DFT results

formula	symmetry	system	method	V/N [Å³/atom]	experiment
InTi2ScC	P4/mmm	-	HSE06	16.1	-
Mo2VNb	Imm2	-	r2SCAN+SOC	15.6	-
Ba2SiGeO6	P21	-	r²SCAN	16.7	-
TiPt2Ni	I4/mmm	-	TPSS	14.0	-
AuPt2Mg3	P4/mmm	-	AM05	15.9	-
CdI2-type HfS2	-	(0001) biaxial strain, ε = +0.75%	PET-MAD-S 1.6+D3(BJ) (machine-learned potential)	22.6	-
Zr2Si	I4/mcm	-	BLYP	20.3	volume 19.29 Å³/atom (diffraction)
HfTiSe4	C2/m	-	r2SCAN+rVV10	23.7	-